formula	symmetry	case	measured	functional	remark	result
Zr₃Co₃Tl	Cmcm	-	-	linear response in PBEsol	-	electron-phonon coupling λ 0.56
Sc₄RuAl₃	P4/mmm	-	-	r2SCAN	-	volume 18.5 Å³/atom
Ta3SiC2	P63/mmc	-	-	r2SCAN	-	formation energy -0.57 eV/atom
Hg5O4Br2	Ibam	-	-	Meep, on r2SCAN with the gap of HSE06	-	wire-grid extinction ratio at 248 nm 17.1 dB; wire-grid transmittance at 248 nm 57 %
CuHg₂AlTe₄	I-4	-	-	r2SCAN	-	bulk modulus 47 GPa
Tb₂RhIr	Fm-3m	-	-	r2SCAN, with independent particles	-	film's extinction coefficient k at 193 nm 2.20; film's refractive index n at 193 nm 1.78; thickness for an optical density of 3 at 193 nm 49 nm
BaSnP	P4/nmm	-	-	r2SCAN	metallic, and in good metals electrons carry most of the heat	Debye mean of the sound speeds 1.53 km/s; highest sound speed in any direction 4.80 km/s; lowest sound speed in any direction 0.86 km/s; acoustic impedance of a polycrystal 16.3 MRayl; least lattice thermal conductivity at 300 K by Cahill's model 0.35 W/(m K)
GdCuO₂	R-3m	-	-	HSE06	-	theoretical band gap 3.89 eV
ZrAl₈C₇	R-3m	-	-	r2SCAN	-	formation energy -0.32 eV/atom
Zn2SnS4	I-4	-	-	HSE06	-	volume 22.8 Å³/atom
pyrite-type MgSe2	Pa-3	-	-	Boltzmann equation in r2SCAN+rVV10	-	share of the lattice thermal conductivity that is tunnelling between modes at 300 K by the Boltzmann equation in r2SCAN 1.83 %; ratio of the best direction's lattice thermal conductivity to the worst's at 300 K by the Boltzmann equation in r2SCAN 1.00; lattice thermal conductivity in its worst direction at 300 K by the Boltzmann equation in r2SCAN 7.40 W/(m K); mean width of the phonons, as a share of their frequency, at 300 K by the Boltzmann equation in r2SCAN 1.13 %; mean lattice thermal conductivity at 300 K by the Boltzmann equation in r2SCAN 7.40 W/(m K); mean lattice thermal conductivity in r2SCAN with dispersion forces at 300 K in grains of 20 nm 2.67 W/(m K)
CaTe₃O₈	P4₂/m	-	CaTe3O8 (C2/c): volume = 13.37 Å³/atom (diffraction)	r2SCAN	-	volume 12.8 Å³/atom
CaMnSe₂	R-3m	-	-	HSE06	-	theoretical band gap 2.81 eV
La₃Bi₂Te	Immm	-	-	phonons alone in PBEsol, at 300 K	-	mean free path of electrons at 300 K 10.7 nm
RbLi₆NbO₆	R-3m	-	-	HSE06	-	lattice thermal conductivity along a at 300 K by the Boltzmann equation in HSE06 6.32 W/(m K); lattice thermal conductivity along b at 300 K by the Boltzmann equation in HSE06 6.32 W/(m K); lattice thermal conductivity along c at 300 K by the Boltzmann equation in HSE06 6.81 W/(m K); free path beyond which half of the heat is carried at 300 K by the Boltzmann equation in HSE06 31.9 nm; mean lattice thermal conductivity with one isotope of each element at 300 K by the Boltzmann equation in HSE06 6.58 W/(m K); share of the heat-carrying phonons' scattering that is by four-phonon collisions at 300 K by the Boltzmann equation in HSE06 6.6 %
DyAgIn₂	I4/mmm	-	-	r2SCAN	-	density 9.11 g/cm³; energy above competing phases 4 meV/atom; states at Fermi level 0.30 per eV per atom
Ta₅S₂	I4/mmm	-	-	rev-vdW-DF2	-	volume 16.9 Å³/atom
LiNbO3-type ZnSnO₃(11-20) surface	R3c	-	-	r2SCAN	-	ionization energy 7.21 eV
Ce₅Ti₂O₁₂	C2/m	-	-	r2SCAN	-	volume 14.3 Å³/atom
Co4Ir5	Immm	(010) surface	-	r2SCAN	-	work function 4.74 eV
Sr₆N₃Cl₂F	P-3m1	-	-	rev-vdW-DF2	-	volume 21.4 Å³/atom
Gd2ZrO5	P21/c	-	-	r2SCAN	-	shear modulus 73 GPa; Young's modulus 190 GPa
CaSn₂O₃	Pnma	-	-	Boltzmann equation in r2SCAN+rVV10	-	share of the lattice thermal conductivity that is tunnelling between modes at 300 K by the Boltzmann equation in r2SCAN 3.10 %; mean width of the phonons, as a share of their frequency, in r2SCAN at 300 K 2.2 %
ZrAg2	I4/mmm	-	-	r2SCAN	-	formation energy -0.04 eV/atom
K₃YF₆	P2₁/c	-	-	r2SCAN0	-	theoretical band gap 9.98 eV
PtGe₄	Ccce	-	-	r2SCAN	-	formation energy -0.04 eV/atom
ZrTaC₂(001) surface	I4₁/amd	-	-	r2SCAN	-	work function 3.39 eV
Mg₃Hg₂Se₅	C2	-	-	r2SCANh	without LO-TO splitting	highest zone-center phonon frequency 291 cm-1
hexagonal K₂MnF₆	-	-	-	HSE06	the magnetic order is undecided	net magnetic moment 0.33 μB/atom
C54 TiSi2	Fddd	-	formation enthalpy = -42.9 kcal/mol (orthorhombic)	r2SCAN	-	formation energy -0.52 eV/atom
Fe₄CoGe(110) surface	P4/mmm	-	-	PBEsol	-	surface energy 2.12 J/m2
ErCrTeO6	P-31c	(10-12) surface	-	r2SCAN+U	-	surface energy 1.37 J/m2